1. Ti3Pd2 (space group P4/mmm), (110) slab, t_film = 6.0 Å: r²SCAN+rVV10 computed energy gap 0.0 eV
2. MgCd3Zn2S6 (space group P31m), (10-10) slab, t_film = 12.0 Å: HSE06 computed energy gap 3.1 eV
3. MgIn2As2, (10-10)-oriented film, thickness ≈ 10 Å, indices referred to the ordered cell, Tl substituted for the outermost In: HSE03 computed energy gap 0.0 eV
4. LaScTiIr2 (space group I-4m2), (100) slab, t_film = 6.4 Å: r²SCAN computed energy gap 0.0 eV
5. Li2HgBr4 (space group I-4): HSE06 computed energy gap 3.7 eV
6. Ba6PtAs2 (space group C2/m), (010) slab, t_film = 4.6 Å: HSE06 computed energy gap 0.2 eV
7. V-phase Sc2AlSi2: r²SCAN computed energy gap 0.0 eV
8. CsI2Br (cesium bromodiiodide) (space group Pnma): HSE06 computed energy gap 3.0 eV
9. Co2AgAl (space group P-6m2), (11-20) slab, t_film = 5.3 Å: HISS computed energy gap 0.0 eV
10. Janus SnSSe: LDA computed energy gap 0.8 eV [measured: SnSSe (alloy, P-3m1): band gap = 1.59 eV (nanostructure, diffuse reflectance)]
11. Nb2GaB (space group P63/mmc): r²SCAN computed energy gap 0.0 eV
12. ordered PbTe0.1S0.1Se0.8 (space group P-1): SCAN0 computed energy gap 1.6 eV
13. Nb5Al3, (101)-oriented film, thickness ≈ 11 Å, Ta substituted for the outermost Nb: PBEsol computed energy gap 0.0 eV
14. Y2NBr3 (space group C2/m): HSE06 computed energy gap 2.9 eV
15. ordered Hf0.5Zr0.5W2O8 (space group C2/m): GW (G0W0 from r²SCAN) computed energy gap 5.6 eV
16. Mg8La (space group I4/mmm): HSEsol computed energy gap 0.0 eV